First-principles data

Task: estimate the DFT-r2SCAN result for tetragonal YCuOSe [P4/nmm, No. 129].
Answer: temperature coefficient of the valence band edge at 300 K (fixed lattice) 0.09 meV/K, shift of the valence band top due to zero-point vibrations in a fixed cell 67 meV and phonon-induced shift of the valence band top at T = 300 K in a fixed cell 76 meV

Task: estimate the DFT-r2SCAN result for hexagonal Na3Ca3GaP4 [P63mc, No. 186] (calculated at 600 K).
Answer: cubic force at classical thermal amplitudes (% of harmonic) 29, Γ_4ph as a percentage of Γ_total for heat-carrying phonons 12 and coherences' conductivity κC as a percentage of total lattice thermal conductivity 39

Q: What does DFT-r2SCAN give for CuCoGeS4 [Imma] (at 300 K)?
A: The cutoff frequency for 50% of the phonon heat transport is 56 cm^-1 and the cutoff frequency for 90% of the phonon heat transport is 142 cm^-1.

Q: What does r2SCAN+SOC give for rhombohedral InNbO3 [R-3, No. 148] (remark: The undoped crystal's own electrons and holes change the coefficient by 10 μV/K or more up to 10¹⁸ per cm³ at 900 K, and the second set's often at heavier doping and lower temperature too. Those values hang on the gap, and on giving electrons and holes the same relaxation time. r2SCAN usually makes a gap too narrow. HSE06 gives these bands a gap of 1.53 eV)?
A: The intrinsic thermopower at 600 K is 448 uV/K and the intrinsic thermopower at 900 K is 349 uV/K.

Measurements on Li2TiF6 (P42/mnm) find a volume of 10.64 Å³/atom (diffraction).
Q: What does DFT-r2SCAN give for tetragonal Li2TiF6 [P42/mnm, No. 136]?
A: The mean atomic volume is 10.5 Å^3/atom.

Q: What does DFT-HSE06 give for monoclinic Sr8V6O19 [C2, No. 5]?
A: The high-frequency relative permittivity is 4.90, the refraction index is 2.21, the birefringence is 0.063, the sub-bandgap reflectance is 0.143 and the αe is 57.0 Å³ per formula unit.

Q: What does HSE06+SOC give for positive charge carriers (holes) in monoclinic BaYGaS4 [P21/m, No. 11]?
A: The Seebeck coefficient S at T = 900 K and doping concentration 1e+18 cm⁻³ is 683 uV/K, the Seebeck coefficient S at T = 900 K and doping concentration 1e+19 cm⁻³ is 484 uV/K, the Seebeck coefficient S at T = 900 K and doping concentration 1e+20 cm⁻³ is 288 uV/K and the Seebeck coefficient S at T = 900 K and doping concentration 1e+21 cm⁻³ is 99 uV/K.

Q: What does r2SCAN+SOC give for positive charge carriers (holes) in tetragonal Zn5In2S8 [I-4m2, No. 119]?
A: The Seebeck coefficient S at T = 900 K and doping concentration 1e+18 cm⁻³ is 763 uV/K, the Seebeck coefficient S at T = 900 K and doping concentration 1e+19 cm⁻³ is 564 uV/K, the Seebeck coefficient S at T = 900 K and doping concentration 1e+20 cm⁻³ is 367 uV/K and the Seebeck coefficient S at T = 900 K and doping concentration 1e+21 cm⁻³ is 175 uV/K.